{"formula": "ordered PbS0.75Te0.25 (100)", "sg": "No. 12", "case": "14.2 Å film", "xc": "PBE", "average distance from each atom to its closest neighbor [Å]": 2.804, "vertical distance between the film's topmost and bottommost nuclei [Å]": 14.06, "minimum distance between any two atoms [Å]": 2.617}
{"formula": "Al2GaSb3", "sg": "No. 156", "xc": "PET-OMAD-S (machine-learned potential)", "volume [Å³/atom]": 28.9}
{"formula": "ordered In1.5Al0.5O3", "sg": "No. 8", "xc": "r2SCAN+D4", "volume [Å³/atom]": 12.0}
{"formula": "AuHf2", "sg": "No. 139", "xc": "WC+SOC", "DOS near EF (about ±0.4 eV) [states/eV per atom]": 0.518}
{"formula": "ordered Ge2.5Si0.5N4", "sg": "No. 6", "xc": "r²SCAN", "computed max. energy gap near EF [eV]": 3.014, "computed energy gap between occupied and unoccupied states [eV]": 3.014}
{"formula": "Ru3RhAl4", "sg": "Im-3m", "case": "Ni substituting for Rh, 1 in 4", "xc": "LDA", "DOS near EF (about ±0.4 eV) [states/eV per atom]": 0.626}
{"formula": "SiCO4", "sg": "No. 1", "xc": "MACE-MPA-0 (machine-learned potential)", "E_form [eV atom⁻¹]": -1.92}
{"formula": "ordered Ga0.25Al0.75P0.75As0.25 (11-20)", "sg": "No. 160", "case": "3.9 Å film", "xc": "LDA", "ionisation energy [eV]": 5.99}
{"formula": "Al2In4Se3S3", "sg": "No. 8", "xc": "PET-OMat-S+D3(BJ) (machine-learned potential)", "compression modulus [GPa]": 30}
{"formula": "ordered YSc1.5In0.5N3", "sg": "No. 8", "xc": "LDA", "remark": "doubtful: it includes the strain energy of another functional's geometry", "E_form [eV atom⁻¹]": -1.85}
{"formula": "Al7P3Sb4", "sg": "No. 5", "xc": "PET-OMat-S (machine-learned potential)", "compression modulus [GPa]": 61}
{"formula": "SrCdZnAs2", "sg": "P3m1", "case": "(11-20) surface, 8.6 Å film", "xc": "LDA", "conduction band minimum below the vacuum level [eV]": 3.68}
{"formula": "Nb2CAs MAX phase", "case": "neutral C vacancy defect (VC), 32-atom cell", "xc": "r²SCAN", "average outward movement of the atoms coordinating the defect site [Å]": 0.021, "maximum displacement of a host atom from its unrelaxed position [Å]": 0.037}
{"formula": "ordered Hg0.5Zn0.5Te", "sg": "No. 156", "xc": "PBE0", "computed max. energy gap near EF [eV]": 1.663, "computed energy gap between occupied and unoccupied states [eV]": 1.663}
{"formula": "ordered InP0.25As0.75", "sg": "No. 6", "xc": "r²SCAN", "compression modulus [GPa]": 60}
{"formula": "GeSi5N8", "sg": "I-4", "case": "O substituting for N (next to 1 Ge and 2 Si), 1 in 16", "xc": "PBEsol", "substitutional energy [eV]": -0.25}
{"formula": "TiZrNiCoO6", "sg": "No. 146", "xc": "LDA", "maximum local spin moment [μ_B]": 2.517}
{"formula": "graphite (C)", "sg": "No. 194", "case": "neutral vacancy (VC) (site 2 of 2), under +3% of biaxial strain in the (0001) plane, 48-atom cell", "xc": "SCC-DFTB+LJ (tight binding)", "remark": "doubtful: the moment doesn't fit the electron count, so bands are partly filled on this k-mesh", "net spin magnetisation per cell [μ_B]": 2.163, "maximum local spin moment [μ_B]": 0.637}
{"formula": "In2CS", "sg": "No. 156", "xc": "PBEsol", "volume [Å³/atom]": 20.5}
{"formula": "CrCuO2", "sg": "No. 12", "case": "substitutional Sn on the Cr site (SnCr), 1 in 8", "xc": "r²SCAN", "remark": "doubtful: the moment doesn't fit the electron count, so bands are partly filled on this k-mesh", "net spin magnetisation per cell [μ_B]": 3.312, "maximum local spin moment [μ_B]": 2.947}
{"formula": "GaInScN3", "sg": "No. 156", "xc": "PBEsol", "E_form [eV atom⁻¹]": -0.64}
{"formula": "alpha-Al2O3", "xc": "rigid-ion Morse (force field)", "volume [Å³/atom]": 8.3, "experimental value": "volume = 8.49 Å³/atom (diffraction)"}
{"formula": "ordered Sc0.75Al0.25N (11-20)", "sg": "No. 166", "case": "4.6 Å film", "xc": "r2SCAN+D3(BJ)-ATM", "conduction band minimum below the vacuum level [eV]": 3.19}
{"formula": "Sn3S2Se4", "sg": "No. 12", "case": "2D sheet, 2 layers", "xc": "MACE-MPA-0+D3(BJ) (machine-learned potential)", "energy of cleavage [J m⁻²]": 0.39}
{"formula": "CdPbTe2 (100)", "sg": "No. 31", "case": "4.6 Å film", "xc": "LDA", "ionisation energy [eV]": 5.25}
{"formula": "hexagonal close-packed Pb", "xc": "PBE", "lattice parameter a [Å]": 3.539, "unit-cell edge length c [Å]": 5.844, "mass per unit volume [g/cc]": 10.86, "average distance from each atom to its closest neighbor [Å]": 3.539, "minimum distance between any two atoms [Å]": 3.539, "experimental value": "a = 3.48, c = 5.59 Å (diffraction); Pb (fcc, Fm-3m): density = 11.342 g/cm³ (from unit cell)"}
{"formula": "W3Zr2HfN6", "sg": "No. 143", "xc": "PBEsol", "volume [Å³/atom]": 11.4}
{"formula": "Be2RbBO3F2", "sg": "No. 155", "case": "neutral Be vacancy defect (VBe), 36-atom cell, from the pure elements", "xc": "PW91", "remark": "doubtful: it includes the strain energy of another functional's geometry", "formation enthalpy [eV]": 10.13}
{"formula": "Mo2WSi6", "sg": "No. 21", "case": "substitutional Re on the W site (ReW), 1 in 4", "xc": "r²SCAN", "lattice parameter a [Å]": 4.578, "unit-cell parameter b [Å]": 7.941, "unit-cell edge length c [Å]": 6.591, "⟨d⟩ from the doped site to its 10 NNs [Å]": 2.616, "change in average atomic volume [%]": -0.146}
{"formula": "ordered Hf0.5Ti0.5O2 (100)", "sg": "No. 4", "case": "14.8 Å film", "xc": "WC", "remark": "doubtful: it includes the strain energy of another functional's geometry", "γ_surf [J m⁻²]": 1.40}
{"formula": "NbHf4N5", "sg": "No. 166", "case": "substitutional Ta on the Hf site (TaHf) (site 1 of 2), 8.33% Ta", "xc": "r²SCAN", "DOS near EF (about ±0.4 eV) [states/eV per atom]": 0.281}
{"formula": "ZrZn4Sb2As2", "sg": "No. 123", "xc": "PBEsol", "DOS near EF (about ±0.4 eV) [states/eV per atom]": 0.302}